First-principles data

formula; symmetry; system; observed; functional; result
Cu5S2Cl3; C2; -; -; r²SCAN; E_form -0.5 eV per atom
B2O3NH3(001); P21; -; -; r2SCAN+rVV10; ionization energy 6.9 eV
CdBe3Te4; I-42m; (102) surface; -; r²SCAN; surface formation energy 0.3 J/m2
LaIr3SiB; P-6m2; -; -; r²SCAN; net magnetic moment μ 0.0 Bohr magnetons per atom
Zn2AuAlSe4; I-42m; carriers: electrons; -; a model fitted to full electron-phonon transport (PBEsol, on bands fitted to HSE06's); optimized power factor S²σ for electron doping (directional mean, model calibrated on full matrix elements) 6.0 μW/(cm K²)
PtTe4(110); P4/m; -; -; r2SCAN+rVV10; surface formation energy 0.3 J/m2
Tl2SiF6; P-3m1; -; -; r2SCAN+rVV10; average volume per atom 15 Å³ per atom
Zr2BeAl3; P63/mmc; -; -; isotropic Eliashberg theory in r2SCAN; r2SCAN superconducting transition temperature from isotropic Eliashberg theory 0.0 K
MgCd3Te4; P-43m; -; -; a thermal average over PBEsol's bands (fitted to HSE06's, with spin-orbit coupling); hole conductivity effective mass (HSE06 bands) 0.624 m_0
AcVO4; P21/c; -; -; HSE06; computed Eg^dir 5.38 eV
cubic perovskite BaTiO3; -; -; BaTiO3 (P4mm): formation enthalpy -1659.8 kJ/mol, or -3.4405 eV/atom (298 K); HSE06; E_form -3.2 eV per atom
Mg6HgZn3; P63mc; -; -; r²SCAN; "shear elastic modulus 26 GPa; E-modulus 66 GPa"
ZnCo2O4; R3m; -; ZnCo2O4 (Fd-3m): band gap 1.3 eV (film, x-ray photoemission and absorption with optical spectroscopy); HSE06; computed band gap 1.5 eV
PbGe2Te3; P3m1; temperature: 300; -; r2SCAN+rVV10; phonon thermal conductivity along the c axis at 300 K from r2SCAN Boltzmann transport calculations 0.74 W/(m·K)
ScZrGeTe; R3m; -; -; r²SCAN; "shear elastic modulus 52 GPa; E-modulus 129 GPa"
Y2NiIr; Fm-3m; spin-orbit: if heavy; -; the Boltzmann equation for a metal (r2SCAN, scaled by Ziman's formula, with PBEsol's spin-orbit correction); Ziman resistivity ρe-ph at T = 77 K (r²SCAN plus SOC correction, if any) 1.80 micro-ohm cm
Y2Cd14Ga3; R-3m; -; -; PBEsol; net magnetic moment μ 0.0 Bohr magnetons per atom
HoNbB4; P6/mmm; -; -; r²SCAN; room-temperature resistivity 8 micro-ohm cm
SbTe4; R-3m; (10-14) surface; -; r2SCAN+rVV10; surface formation energy 0.3 J/m2
NaYCd2Te4; P-3m1; -; -; r2SCAN+rVV10; average volume per atom 33 Å³ per atom
LiBO2; Pna21; temperature: 300; -; r²SCAN; "κL along the highest-κ direction at 300 K (r2SCAN, BTE) 39.48 W/(m·K); isotropic average of the lattice thermal conductivity tensor at 300 K without isotopic disorder (phonon Boltzmann equation, r2SCAN meta-GGA) 38.29 W/(m·K); 4-phonon to total scattering rate ratio for heat-carrying modes (phonon BTE, r2SCAN, 300 K) 4.0 %; phonon mean-free-path at a normalised accumulated thermal conductivity of 0.5 at 300 K (Peierls–Boltzmann equation, r²SCAN) 104.6 nm; κph,a (300 K, r2SCAN BTE) 33.44 W/(m·K); κL along b at 300 K (r2SCAN, phonon BTE) 39.48 W/(m·K)"
RuIr2ZnGa2Ge2; Pnn2; -; -; r²SCAN; net magnetic moment μ 0.0 Bohr magnetons per atom
Sr2Sn2V4WMoO22; P1; -; -; r2SCAN, static, by perturbation theory; "max. static d_eff (all polarizations parallel) 6.98 pm/V; static Kurtz–Perry effective NLO coefficient dKP 4.71 pm/V"
monoclinic La2Ti2O7; -; temperature: 300; -; Boltzmann equation in the hybrid HSE06; "orientationally averaged κph at T = 300 K from the BTE with HSE06 force constants 1.78 W/(m·K); lattice thermal conductivity along the least conductive direction at 300 K (BTE, HSE06) 1.05 W/(m·K); κL anisotropy (max/min) at 300 K from the HSE06 phonon BTE 2.18; mean phonon Γ/ω (HSE06, 300 K) 3.6 %; relative coherence contribution to the lattice thermal conductivity at 300 K (HSE06) 48 %"
Zn4P6N12S; I-43m; -; -; r²SCAN; bulk modulus K 165 GPa
Li2BeSiS4; P-42c; temperature: 300; -; r²SCAN; "κL along the highest-κ direction at 300 K (r2SCAN, BTE) 15.71 W/(m·K); isotropic average of the lattice thermal conductivity tensor at 300 K without isotopic disorder (phonon Boltzmann equation, r2SCAN meta-GGA) 15.77 W/(m·K); 4-phonon to total scattering rate ratio for heat-carrying modes (phonon BTE, r2SCAN, 300 K) 7.9 %; phonon mean-free-path at a normalised accumulated thermal conductivity of 0.5 at 300 K (Peierls–Boltzmann equation, r²SCAN) 95.7 nm; κph,a (300 K, r2SCAN BTE) 15.39 W/(m·K); κL along b at 300 K (r2SCAN, phonon BTE) 15.39 W/(m·K)"
Cd3SeS2; Fdd2; -; -; r2SCAN+rVV10; εs 9
Cs2RbBiTe3(111); Pnma; -; -; r2SCAN+rVV10; surface formation energy 0.2 J/m2
LaGaGeO5; P-1; -; -; HSE06; computed band gap 5.0 eV
chalcopyrite AgAlS2; I-42d; -; -; r2SCAN with the gap of HSE06, with independent particles; "Im(ñ) of the film at 193 nm 1.32; film RI at 193 nm 2.61"
CdZnSn2Sb4; I-4; -; -; HSE06; computed band gap 0.4 eV
rutile-type SiO2; -; -; SiO2 (phase not stated): electronic permittivity 2.3 (square of refractive index); r²SCAN; high-frequency dielectric constant ε∞ (r2SCAN) 3.26